Crystal, Space group, System, Functional, Result, experiment
barium cerium nitride BaCeN₂, "P6₃/mmc, No. 194", -, r²SCAN, ρ_calc 6.88 g cm⁻³; ΔE vs. competing phases -102 meV per atom; cohesive energy Ec 5.17 eV/atom, -
BaH₂Se₂, "P1̄, No. 2", -, r²SCAN+rVV10, ρ_calc 3.87 g cm⁻³; ΔE vs. competing phases 20 meV per atom; cohesive energy Ec 3.43 eV/atom, -
Na-Cd-Bi compound NaCdBi, "F4̄3m, No. 216", -, "PBEsol, quasi-harmonic to first order", direction-averaged linear CTE at 300 K from PBEsol 22.6 ×10⁻⁶ K⁻¹; PBEsol Grüneisen parameter γ at 300 K 1.59; PBEsol thermal pressure coefficient at 300 K 2.26 MPa/K, -
HfOs₂ Laves phase, -, -, r²SCAN, formation energy -0.43 eV/atom, -
β-GaLiO₂, -, -, r²SCAN, ρ_calc 4.21 g cm⁻³; ΔE vs. competing phases -87 meV per atom; cohesive energy Ec 4.74 eV/atom, "density = 4.17 g/cm³ (orthorhombic, single crystal)"
sodium lithium antimonide NaLi₂Sb, "I4̄m2, No. 119", -, HSE, calculated E_gap 1.22 eV, -
KBiHgSe3, Cmcm, -, r²SCAN+rVV10, lowest zone-centre optical mode frequency -13 cm⁻¹; highest zone-centre vibrational frequency including the LO shift 187 cm⁻¹, -
calcium chromium carbide CaCrC₂, "P6₃/mmc, No. 194", "wavelength: 633, thickness: 10", "PBE, for the best-conducting or the mean polarisation", lowest plasmon energy for the most conductive or the average polarisation 9.57 eV, -
Ag₅Br₂SbSe₄, "Amm2, No. 38", -, the Wannier-Mott model (on r²SCAN's masses and permittivity), effective Bohr radius of the Mott-Wannier exciton 26.0 Å; exciton binding energy Eb (Wannier–Mott model) 0.034 eV, -
rubidium calcium iridium hydride RbCaIrH₆, "F4̄3m, No. 216", -, r²SCAN, formation energy -0.54 eV/atom, -
lead bismuth selenide PbBi₂Se₄, "R3̄m, No. 166", -, r²SCAN with spin-orbit coupling, "E_inv (r2SCAN, negative for inverted bands) 0.11 eV", -
B₄P₃TiV₄, "P3m1, No. 156", -, r²SCAN+rVV10, ρ_calc 5.10 g cm⁻³; ΔE vs. competing phases 15 meV per atom; cohesive energy Ec 5.97 eV/atom; density of states at the Fermi energy 0.34 per eV per atom, -
scandium technetium ruthenium antimonide ScTcRuSb, "P4/nmm, No. 129", element: Sb, "a learned potential, harmonic, on a structure that the potential relaxed and DFT didn't", "MLIP-predicted lowest ω_opt(Γ) (< 0 if imaginary) 103 cm⁻¹; highest zone-centre mode wavenumber from an ML force field neglecting LO/TO splitting 285 cm⁻¹; minimum phonon frequency over cell-doubling q-points with a machine-learned interatomic potential (negative values denote imaginary frequencies) 87 cm⁻¹; most negative phonon frequency (MLIP, 0 if no imaginary modes) 0 cm⁻¹; upper limit of the phonon spectrum predicted by an ML potential 293 cm⁻¹; average phonon frequency from a machine-learning interatomic potential 186 cm⁻¹", -
bismuth indium aluminum selenide Bi₂InAlSe₆, "R3m, No. 160", -, optB86b-vdW, formation energy -0.49 eV/atom, -
KMgP, P63/mmc, -, HSE, calculated E_gap 1.78 eV, -
BN₂Na₃, "Immm, No. 71", -, r²SCAN, mean atomic volume 13.5 Å3/atom, BN2Na3 (P21/c): volume = 13.87 Å³/atom (diffraction)
strontium silver silicide SrAg₂Si₂, "I4/mmm, No. 139", -, r²SCAN, Allen-Dynes logarithmic average frequency ωln calculated with the r2SCAN functional 18.4 meV; product λ⟨ω²⟩ of EPC constant and mean square phonon frequency 154 meV², -
indium lead telluride InPb₂Te, "R3̄m, No. 166", -, GGA-PBE, mean atomic volume 33.4 Å3/atom, -
δ-TiH2, Fm-3m, -, GGA-PBEsol, mean atomic volume 7.0 Å3/atom, volume = 7.25 Å³/atom (diffraction)
BrClCs₂F₂, "P4/mmm, No. 123", -, HSE, calculated E_gap 4.28 eV, -
strontium magnesium antimonide SrMg₂Sb₂, "P3̄m1, No. 164", -, r²SCAN, me* 0.33 mₑ, -
LiBa2SbTe, P-6m2, -, r²SCAN+rVV10, εs 14.5, -
BBaF₅, "P3, No. 143", -, r²SCAN+rVV10, ρ_calc 4.29 g cm⁻³; ΔE vs. competing phases 47 meV per atom; cohesive energy Ec 5.50 eV/atom, -
BBe₂F₂NaO₃, "Ccc2, No. 37", -, r²SCAN+rVV10, formation energy -2.91 eV/atom, -